First-principles data

Crystal, Space group, Case, Method, Remark, Calculated bandgap energy [eV], experiment
SrSnS2 (strontium tin sulfide), "R-3m, rhombohedral", -, HSE06, -, 1.88, -
Th2CaN3F, "Cmcm, orthorhombic", -, r2SCAN+rVV10, -, 1.39, -
MgInGaF6, Pnma, start: r²SCAN, GW (G0W0@r2SCAN), -, 7.39, -
Cu2CdGe3S8, P1, -, r2SCAN, -, 1.15, -
Be3TeSe2, Cmc21, -, HSE06, -, 3.61, -
Cd2Bi3Gd3TeO13, "C2/m, monoclinic", -, HSE06, -, 2.12, -
Li8NiMn3O12 (lithium nickel manganese oxide), "P2, monoclinic", -, HSE06, -, 3.19, -
SiSe2 (silicon(IV) selenide), "I-42d, tetragonal", -, HSE06, -, 3.28, SiSe2 (phase not stated): band gap 2.4 eV
GaAl3O6, Cm, -, HSE06, -, 5.71, "GaAl3O6 (alloy, R-3c): band gap 7.88 eV (film, XPS energy-loss onset)"
NbNi2Te3 (niobium nickel telluride), "P21/m, monoclinic", -, HSE06, -, 0.00, -
SnHf2GeO8, "I-42m, tetragonal", -, HSE06, -, 4.25, -
Al2Ir2Os4ZrHf2Si, "P-3m1, trigonal", -, TASK, -, 0.52, -
ordered MgSe0.2S0.8, "I4/mmm, tetragonal", -, HSE06+D3, -, 3.63, -
AlMg2Ge2P5, "C2221, orthorhombic", -, HSE06, -, 2.11, -
Ti3Hf6Sc3AsTe23, "P31m, trigonal", -, r2SCAN, -, 0.00, -
Sr3GeSe4, "I-43m, cubic", -, HSE06, -, 3.03, -
behierite (tantalum orthoborate), -, -, an optimally tuned hybrid with spin-orbit coupling, -, 5.93, -
Ho-Ir-Pb compound HoIrPb, "P-62m, hexagonal", -, r2SCAN, 4f levels left out, 0.00, -
Ni3IrGe4 (nickel iridium germanide), "Pm, monoclinic", -, r2SCAN+rVV10, -, 0.00, -
Th3GdLaCa3Br24, "Pm, monoclinic", -, HSE06, -, 3.17, -
Mg11GeTe8Se4, "P1, triclinic", -, HSEsol, -, 2.04, -
K2NiC2 (potassium nickel carbide), "P-3m1, trigonal", -, HSE06, -, 1.12, -
PbS2 (lead disulfide), "I4/mcm, tetragonal", -, HSE06, -, 0.56, -
SnIn6Pb11Te12I6, "P2, monoclinic", -, r2SCAN+rVV10, -, 0.32, -